cesium uranium iodide Cs₂UI₆ (P3̄m1, no. 164) | PBEsol+SOC | largest local magnetic moment (spin contribution): 1.694 μ_B | largest magnitude of the atomic orbital moment μ_L: 3.107 μ_B
magnesium vanadium oxide MgVO₃ (Cmcm, no. 63) | DSH | largest local magnetic moment (spin contribution): 1.073 μ_B | median energy of optical transitions: 13.60 eV
RuAg2Cu3 (P3m1), +2.4% biaxial strain in the (0001) plane | PBEsol (remark: doubtful) | largest local magnetic moment (spin contribution): 0.590 μ_B | total energy per atom referenced to zero strain: 14.65 meV per atom
SrCo3V4O12 (Im-3) | PBEsol | largest local magnetic moment (spin contribution): 1.383 μ_B
NOScV (P4/mmm, no. 123) | HSE06 | largest local magnetic moment (spin contribution): 2.449 μ_B
monoclinic nickel tungsten oxide, (010) plane strained biaxially by +2%, remaining dimensions unchanged | r2SCAN | largest local magnetic moment (spin contribution): 1.683 μ_B | median energy of optical transitions: 5.725 eV | total energy per atom referenced to zero strain: 9.710 meV per atom | mean in-plane stress σ_∥ (positive = tensile): 7.436 GPa; vs measured: unstrained NiWO4 (P2/c): ordered moment = 2.25 μB (single crystal, for Ni, single-crystal neutron diffraction)
CrO₃Si (Pmma, no. 51), parallel spin alignment | PBEsol+SOC | largest local magnetic moment (spin contribution): 3.578 μ_B | largest magnitude of the atomic orbital moment μ_L: 0.014 μ_B
sodium chromium selenide NaCrSe₂ (P3̄m1, no. 164) | WC | largest local magnetic moment (spin contribution): 2.780 μ_B | magnetocrystalline anisotropy energy (MAE, easy axis positive): 0.006 meV per atom | uniaxial magnetocrystalline anisotropy constant K_u (positive for easy axis): 0.044 MJ/m³ | orbital magnetic moment μ_L of the most magnetic species: 0.000 μ_B; vs measured: NaCrSe2 (R-3m): ordered moment = 2.36 μB (for Cr, powder neutron diffraction)
AcMnO₆Te (P3̄1m, no. 162) | PBEsol+SOC (remark: not the ground state) | largest local magnetic moment (spin contribution): 2.804 μ_B | largest magnitude of the atomic orbital moment μ_L: 0.030 μ_B
perovskite O₃RbU | PBEsol+SOC | largest local magnetic moment (spin contribution): 0.812 μ_B | largest magnitude of the atomic orbital moment μ_L: 0.927 μ_B; vs measured: ordered moment = 0.2 μB (for U, low-temperature neutron powder diffraction)
calcium iron bismuth oxide CaFeBi₂O₆ (R3, no. 146) | HSE06 | largest local magnetic moment (spin contribution): 1.992 μ_B
MnPb₄Se₂Te₃ (I4mm, no. 107), (001) plane strained biaxially by +2.4% | TASK (remark: not the ground state) | largest local magnetic moment (spin contribution): 4.624 μ_B
AgFe₂SbTe₄ (Aem2, no. 39) | r2SCAN (remark: doubtful: it relaxed to a cell whose proportions differ from the given one's by over 8%) | largest local magnetic moment (spin contribution): 3.279 μ_B
calcium nickel nitride Ca₂NiN₂ (I4/mmm, no. 139) | HSEsol | largest local magnetic moment (spin contribution): 1.234 μ_B
CuTa₂O₆ (copper(II) tantalate) (Cmmm, no. 65) | rMS-RPBEl | largest local magnetic moment (spin contribution): 0.682 μ_B
FeGe₂ (iron digermanide) (P4/mmm, no. 123), ↑↓↑↓ spin stacking of (001) planes | AM05 | largest local magnetic moment (spin contribution): 0.000 μ_B; vs measured: FeGe2 (I4/mcm): ordered moment = 1.2 μB (for Fe)